{"compound": "Heusler Co2GaV", "method": "r²SCAN", "highest magnetic moment on any atom [μ_B]": 1.12, "net magnetization [T]": 0.50, "absolute spin polarisation at the Fermi level [%]": 100, "min(E_non-FM) − EFM [meV per magnetic atom]": 102, "expt.": "saturation moment per atom 0.48 μB"}
{"compound": "double perovskite La2NaO6Os", "method": "r²SCAN", "highest magnetic moment on any atom [μ_B]": 1.36, "net magnetization [T]": 0.00, "min(E_non-FM) − EFM [meV per magnetic atom]": -12}
{"compound": "hexagonal Ni5Zr", "space_group": "P6/mmm, No. 191", "method": "r²SCAN", "highest magnetic moment on any atom [μ_B]": 0.44, "net magnetization [T]": 0.24, "absolute spin polarisation at the Fermi level [%]": 49, "min(E_non-FM) − EFM [meV per magnetic atom]": 14}
{"compound": "Cs2KGdH6", "space_group": "Fm-3m", "method": "HSE06", "remark": "the magnetic order is undecided", "highest magnetic moment on any atom [μ_B]": 6.86, "net magnetization [T]": 0.35, "min(E_non-FM) − EFM [meV per magnetic atom]": 0.0}
{"compound": "monoclinic Li2O3V", "space_group": "C2/m, No. 12", "method": "r2SCAN+U", "highest magnetic moment on any atom [μ_B]": 0.78, "net magnetization [T]": 0.00, "min(E_non-FM) − EFM [meV per magnetic atom]": -9}
{"compound": "hexagonal Co3Ni2Re", "space_group": "P-62m, No. 189", "method": "r²SCAN", "highest magnetic moment on any atom [μ_B]": 1.87, "net magnetization [T]": 1.04, "absolute spin polarisation at the Fermi level [%]": 46, "min(E_non-FM) − EFM [meV per magnetic atom]": 9}
{"compound": "triclinic FGdO15Zr7", "space_group": "P1, No. 1", "method": "r²SCAN", "remark": "the magnetic order is undecided", "highest magnetic moment on any atom [μ_B]": 6.83, "net magnetization [T]": 0.29, "min(E_non-FM) − EFM [meV per magnetic atom]": 0.0}
{"compound": "monoclinic As16Ga2In12LiMgMn", "space_group": "C2, No. 5", "method": "r2SCAN+rVV10", "highest magnetic moment on any atom [μ_B]": 3.97, "net magnetization [T]": 0.05, "absolute spin polarisation at the Fermi level [%]": 91, "min(E_non-FM) − EFM [meV per magnetic atom]": 51}
{"compound": "tetragonal BaCo2Nd2Si2", "space_group": "I4/mmm, No. 139", "method": "r2SCAN+rVV10", "remark": "4f moments left out", "highest magnetic moment on any atom [μ_B]": 0.53, "net magnetization [T]": 0.00, "absolute spin polarisation at the Fermi level [%]": 0.00, "min(E_non-FM) − EFM [meV per magnetic atom]": -41}
{"compound": "hexagonal Mn6ScSn6", "space_group": "P6/mmm, No. 191", "method": "r²SCAN", "remark": "the magnetic order is undecided", "highest magnetic moment on any atom [μ_B]": 3.57, "net magnetization [T]": 0.00, "absolute spin polarisation at the Fermi level [%]": 0.00, "min(E_non-FM) − EFM [meV per magnetic atom]": -3.6, "expt.": "ordered moment 2.15 μB (powder, for Mn, 2 K, neutron diffraction)"}
{"compound": "orthorhombic GeO4Ru", "space_group": "Cmmm, No. 65", "method": "r²SCAN", "highest magnetic moment on any atom [μ_B]": 1.07, "net magnetization [T]": 0.00}
{"compound": "tetragonal La2O5Os", "space_group": "I4/m, No. 87", "method": "PBEsol", "highest magnetic moment on any atom [μ_B]": 0.29, "net magnetization [T]": 0.00, "min(E_non-FM) − EFM [meV per magnetic atom]": -7}
{"compound": "V6Ni16Si7", "space_group": "Fm-3m", "method": "r²SCAN", "highest magnetic moment on any atom [μ_B]": 1.80, "net magnetization [T]": 0.12, "absolute spin polarisation at the Fermi level [%]": 5, "min(E_non-FM) − EFM [meV per magnetic atom]": -31}
{"compound": "orthorhombic CLu2ScSi", "space_group": "Cmcm, No. 63", "method": "r²SCAN", "highest magnetic moment on any atom [μ_B]": 0.08, "net magnetization [T]": 0.00, "absolute spin polarisation at the Fermi level [%]": 0.00}
{"compound": "BaMgC", "space_group": "P4/nmm", "method": "r²SCAN", "remark": "the magnetic order is undecided", "highest magnetic moment on any atom [μ_B]": 0.27, "net magnetization [T]": 0.08, "absolute spin polarisation at the Fermi level [%]": 43, "min(E_non-FM) − EFM [meV per magnetic atom]": 3}
{"compound": "monoclinic F2N7Pr12", "space_group": "C2/m, No. 12", "method": "r²SCAN", "remark": "4f moments left out", "highest magnetic moment on any atom [μ_B]": 0.10, "net magnetization [T]": 0.08, "absolute spin polarisation at the Fermi level [%]": 7}